DFT results

Crystal	Symmetry	Case	Method	Computed bandgap [eV]	measured
GaAl3N4	P-43m	at 20 GPa	HSE06 hybrid DFT	4.8	GaAl3N4 (alloy, P63mc): band gap 5.2 eV (film, doped, 295 K, photoluminescence)
2H-SiC	-	shear strain of +1.5% between the [1-100] and [0001] directions	HSE06 hybrid DFT	3.2	unstrained SiC (P63mc): band gap 3.33 eV (optical)
TaIr2	Cmcm, no. 63	-	HSE06 hybrid DFT	0.0	-
ZnHfN2	I-42d	-	r2SCAN meta-GGA	2.6	-